First-principles data

compound, symmetry, system, functional, calculated Eg [eV], measured
CdN₂Zr, P3m1, -, r2SCAN+D4, 1.70, -
WOBr4, I4, -, GW (G₀W₀@r2SCAN), 2.31, -
GeMgSr, Pnma, -, HSE06, 0.37, -
CsF₆Pb₂Rb, Pmc2₁, -, HSE06, 4.83, -
Sc(CO3)F, Pmma, -, HSE06, 5.76, -
Tl₄(HAsO₄)₂·H₂O, C2, -, HSE06, 3.87, -
BaPtS₂, P4/mbm, -, HSE06, 1.77, -
Ba₈HfO₂₄Sn₇, Pm3̄m, start: r²SCAN, GW (G₀W₀@r2SCAN), 3.70, -
MoPdZr₂, P4/mmm, -, r²SCAN, 0.00, -
CsCuMgSe₂, I4̄m2, -, HSE06, 2.62, -
HMgP, C2, -, HSE06, 2.84, -
Cs3RhClF5, C2/m, -, HSE06, 4.24, -
AgLuTe₂, P3m1, -, HSE06, 1.82, -
Ba₂O₆PbW, C2/m, -, HSE06, 3.01, -
BrClSi, P2₁/m, -, HSE06, 2.68, -
Br₆Cs₂NePd, Fm3̄m, -, HSE06, 1.88, -
InNb₃, Fm3̄m, -, r²SCAN, 0.00, "InNb3 (Pm-3n): band gap = 0 eV (a metal, no gap)"
BeMoO₇Y₂, Cm, -, r²SCAN, 2.68, -
Cs₃InP₂, C2/m, -, HSE06, 1.40, -
β-H₂Mg, Pa3̄, -, HSE06, 3.61, -
B₇Nb₄, P6̄m2, -, r²SCAN, 0.00, -
NaInSnTe4, I-4, -, HSE06, 1.86, -
K2Sr2ThO5, C2/m, -, HSE06, 5.15, -
HK₂NbO₄, Pc, -, r²SCAN, 2.93, -
F₈InNa₂Rh, P1̄, -, HSE06, 3.89, -
HgMg₂Ra₃, P3̄m1, -, r²SCAN, 0.00, -
Pd₃Pt₃Ti₂, R3̄m, -, r²SCAN, 0.00, -
half-Heusler LiCdAs, F-43m, -, GW (G₀W₀@r2SCAN), 0.68, -
Br₂Cl₄Rb₂Te, I4/m, -, HSE06, 2.84, -
AsLu₄Nb₃O₁₆, P1, -, r²SCAN, 4.19, -
ClKO₆P₄, P6/mmm, -, HSE06, 4.49, -
Li₂O₁₁Si₅, P2₁/c, -, r2SCAN+rVV10, 5.90, -